Simulation summary

We ran GGA-PBEsol on Nb8Fe in I4/mmm and found that its volume is 16.6 Å³ per atom.
When K2SrTa2O7 in I4/mmm is calculated with HSE, the lattice constant a is 3.976 Å, the lattice constant c is 21.86 Å, the density is 6.148 g/cm³ and the mean distance to the nearest neighbour is 2.145 Å. Measurements on K2SrTa2O7 (I4/mmm) find a = 3.977, c = 21.706 Å (Ruddlesden-Popper type).
We ran HISS on VCu3 in P63/mmc (remark: not the ground state; without LO-TO splitting) and found that its highest zone-center phonon is 257 cm⁻¹.
When Pb4STe3 in R-3m (R3m order with 25% unlike pairs) is calculated with PET-OMat-S (machine-learned potential), the energy relative to the R-3m order is -0.087 meV/atom.
We ran GGA-PBEsol on Sr4AuCd3 in Pmm2 (remark: doubtful: it relaxed to a cell whose proportions differ from the given one's by over 8%) and found that its lowest optical phonon at the zone centre (negative if imaginary) is 33.08 cm⁻¹.
When WPdNi6 in P4/mmm is calculated with AM05, the calculated band gap is 0.00 eV.
We ran HSE on CaZn2S3 in C2/m and found that its calculated smallest direct gap is 2.780 eV and its hole mass (harmonic mean over directions) is 0.537 m_e.
We ran r²SCAN+rVV10 on LuIrFeB2 in I-4m2 and found that its formation energy is -0.52 eV per atom.
When Co4ZnIn3 in P4/mmm is calculated with BEEF-vdW, the volume is 14.6 Å³ per atom.
We ran SG4 on La4AsSe7 in P-4m2 and found that its calculated band gap is 0.00 eV.
We ran HSE on K2H4CoSe2O10 in P-1 (on the lattice of K2H4CoS2O10) and found that its magnetic moment is 0.16 μB per atom.
We ran GGA-PBEsol on Ba3As2O8 in R-3m (remark: doubtful: two programs disagree under PBEsol) and found that its hole mass (harmonic mean over directions) is 2.133 m_e.
When AuGaS2 in P42/m is calculated with r²SCAN, the shear modulus (Hill average) is 5.87 GPa, the Young's modulus (Hill average) is 14.47 GPa, the elastic constant C11 is 13.07 GPa, the elastic constant C12 is -2.41 GPa and the elastic constant C13 is 7.25 GPa.
We ran PET-OMat-S (machine-learned potential) on Ag3Sn2Sb in P4/mmm (remark: without LO-TO splitting) and found that its highest zone-center phonon is 97 cm⁻¹.
When wurtzite InP in P63mc is calculated with r²SCAN, the bulk modulus is 68 GPa. Experimentally, InP (F-43m) has a bulk modulus of 72.5 GPa.
We ran rVV10 on ZrPtS4 in P2/m (+0.5% uniaxial strain along [001]) (remark: doubtful) and found that its hole mass (harmonic mean over directions) is 0.621 m_e.
When Mg2SnSi2O8 in C2/m is calculated with HSE, the calculated band gap is 5.49 eV.
When MnFePtPd in Imm2 is calculated with r²SCAN, the bulk modulus is 166 GPa.
When Al4As3Sb in R3m (-1% uniaxial strain along [0001]) is calculated with N12, the volume is 23.7 Å³ per atom.
When Li4In2Al2Se3S5 in P1 (+0.5% biaxial strain in the (100) plane) is calculated with GGA-PBEsol, the energy relative to the unstrained cell is 0.221 meV/atom and the mean in-plane stress, positive in tension is 0.402 GPa.
We ran GGA-PBEsol on Ca4TeSF4 in Cmmm and found that its median energy of the optical transitions is 5.696 eV.
We ran CHGNet 0.3.0 (machine-learned potential) on LaCrO3 in R-3c (+3% biaxial strain in the (10-10) plane, other dimensions held) and found that its energy relative to the unstrained cell is 18.11 meV/atom and its mean in-plane stress, positive in tension is 8.370 GPa.
We ran r²SCAN on La3Cd4 in Immm and found that its volume is 28.6 Å³ per atom.
We ran LAK on Os2Fe4GaSn in Amm2 (+2.4% biaxial strain in the (010) plane, other dimensions held) and found that its magnetic moment is 1.64 μB per atom.
When Ti2W2AgCu5 in P4mm is calculated with GGA-PBEsol, the magnetic moment is 0.04 μB per atom.
We ran GGA-PBEsol on Lu2InGaC2O2 in P3m1 and found that its bulk modulus is 152 GPa.
When ludlamite H8Fe3P2O12 is calculated with r²SCAN+rVV10, the largest spin moment on one atom is 3.536 μB. When it is measured, the ordered moment is 4.6 μB (for Fe, neutron diffraction).
When C12H12O4 in C2/m (at 4.5 GPa) is calculated with HSE06+D3(BJ), the volume is 7.3 Å³ per atom. Experimentally, C12H12O4 (C2/m) at ambient pressure has a volume of 9.20 Å³/atom (293 K, diffraction).
We ran GGA-PBEsol on V3Ru2Fe in P4/mmm (at 12 GPa) and found that its density of states within about 0.2 eV of the Fermi level is 1.265 states/eV per atom, its spin polarisation near the Fermi level is 21.46 % and its largest spin moment on one atom is 1.155 μB.
We ran HSE on K2NaTiOF5 in I4mm and found that its calculated band gap is 6.21 eV.
When MoFeIr2 in P4/mmm (+2.4% uniaxial strain along [001], other dimensions held) is calculated with r²SCAN+SOC, the density of states within about 0.2 eV of the Fermi level is 0.671 states/eV per atom, the mean Fermi velocity is 4.039 10⁵ m/s, the energy relative to the unstrained cell is 12.88 meV/atom and the uniaxial stress, positive in tension is 12.37 GPa.
When Pb2Ge3C in P3m1 is calculated with mBEEF, the density of states within about 0.2 eV of the Fermi level is 0.188 states/eV per atom.